{"formula": "BaPtO3", "sg": "C2/m, No. 12", "xc": "r²SCAN", "shear modulus of elasticity [GPa]": 31, "modulus of elasticity [GPa]": 83}
{"formula": "Zr3N4", "sg": "R-3m, No. 166", "xc": "GGA-PBEsol", "shear modulus of elasticity [GPa]": 75, "modulus of elasticity [GPa]": 200, "measured": "Zr3N4 (Pnma): Young's modulus = 171.5 GPa (film, mean of five paired hardness and modulus readings)"}
{"formula": "Os4Ir", "sg": "I4/m, No. 87", "xc": "r²SCAN", "shear modulus of elasticity [GPa]": 262, "modulus of elasticity [GPa]": 648}
{"formula": "Mo3N3H", "sg": "P321", "xc": "r²SCAN", "shear modulus of elasticity [GPa]": 87, "modulus of elasticity [GPa]": 236}
{"formula": "C4H", "sg": "P-3m1, No. 164", "xc": "r²SCAN+rVV10", "shear modulus of elasticity [GPa]": 121, "modulus of elasticity [GPa]": 285}
{"formula": "LiMgAl4V6O16", "sg": "R-3m, No. 166", "xc": "r²SCAN", "shear modulus of elasticity [GPa]": 97, "modulus of elasticity [GPa]": 251}
{"formula": "WRu2Ir", "sg": "Cmcm, No. 63", "xc": "r²SCAN", "shear modulus of elasticity [GPa]": 208, "modulus of elasticity [GPa]": 521}
{"formula": "K2PbZnO4", "sg": "P2/c, No. 13", "xc": "r²SCAN", "shear modulus of elasticity [GPa]": 38, "modulus of elasticity [GPa]": 100}
{"formula": "VO2", "sg": "Pbca", "xc": "r²SCAN", "shear modulus of elasticity [GPa]": 96, "modulus of elasticity [GPa]": 250}
{"formula": "MoO3", "sg": "Cc, No. 9", "xc": "r²SCAN", "shear modulus of elasticity [GPa]": 33, "modulus of elasticity [GPa]": 86}
{"formula": "Li2VF6", "sg": "P-1, No. 2", "xc": "r²SCAN+rVV10", "shear modulus of elasticity [GPa]": 21, "modulus of elasticity [GPa]": 56}
{"formula": "Na3InV2O8", "sg": "Pnnm", "xc": "r²SCAN", "shear modulus of elasticity [GPa]": 41, "modulus of elasticity [GPa]": 105}